* BeZn3S2Se2 (Cmm2, no. 35), neutral Se vacancy defect, 32 atoms per supercell: evGW0@PBEsol calculated widest band gap in the vicinity of the Fermi level 3.246 eV, calculated HOMO-LUMO gap 3.246 eV
* InGa3P3As (Cm, no. 8), neutral P-on-Ga antisite defect (site 1 of 4), 32 atoms per supercell: TASK calculated widest band gap in the vicinity of the Fermi level 0.814 eV, calculated HOMO-LUMO gap 0.692 eV
* WAlO4 (C2/m, no. 12), Se dopant on an O site (site 3 of 3), 1 out of 24: rev-vdW-DF2 calculated widest band gap in the vicinity of the Fermi level 0.900 eV, calculated HOMO-LUMO gap 0.900 eV
* enargite-type copper selenophosphate, Rh dopant on a Cu site (site 1 of 2), 1 out of 12: HSE calculated widest band gap in the vicinity of the Fermi level 0.839 eV, calculated HOMO-LUMO gap 0.839 eV [experimental value: undoped Cu3PSe4 (Pmn21): band gap 1.35 eV (optical band gap)]
* WMoS3Se (P-6m2, no. 187), Ti dopant on a W site (site 2 of 2), 1 out of 6: PBEsol0 calculated widest band gap in the vicinity of the Fermi level 0.311 eV, calculated HOMO-LUMO gap 0.000 eV
* MgCd2S2Se (Cm, no. 8): r²SCAN calculated widest band gap in the vicinity of the Fermi level 1.976 eV, calculated HOMO-LUMO gap 1.976 eV
* Nb4Co5Sb5 (I-4, no. 82), neutral Sb-on-Co antisite defect (8-fold site), 28 atoms per supercell: GGA-PBEsol calculated widest band gap in the vicinity of the Fermi level 0.381 eV, calculated HOMO-LUMO gap 0.000 eV
* Cu2HgSnS4 (I-42m), Pb substituting for Hg, 1 in 4: HSE calculated widest band gap in the vicinity of the Fermi level 0.680 eV, calculated HOMO-LUMO gap 0.680 eV [experimental value: undoped Cu2HgSnS4 (I-42m): band gap 0.83 eV (powder, UV/Vis/NIR diffuse reflectance)]
* In5P3Sb2 (C2, no. 5), neutral Sb vacancy defect, 30 atoms per supercell: HSE calculated widest band gap in the vicinity of the Fermi level 0.692 eV, calculated HOMO-LUMO gap 0.000 eV
* CuBSSe (Cc), Te substituting for S, 1 in 10: DD-PBE0 calculated widest band gap in the vicinity of the Fermi level 2.149 eV, calculated HOMO-LUMO gap 2.149 eV
* RbSnCl2I (P-1, no. 2), neutral Cl vacancy defect, 30 atoms per supercell: HSE calculated widest band gap in the vicinity of the Fermi level 1.301 eV, calculated HOMO-LUMO gap 1.173 eV, total magnetization of the cell 1 μ_B, maximum spin magnetic moment on a single atom 0.193 μ_B
* MgHgSi2P4 (I-4, no. 82): r²SCAN calculated widest band gap in the vicinity of the Fermi level 1.799 eV, calculated HOMO-LUMO gap 1.799 eV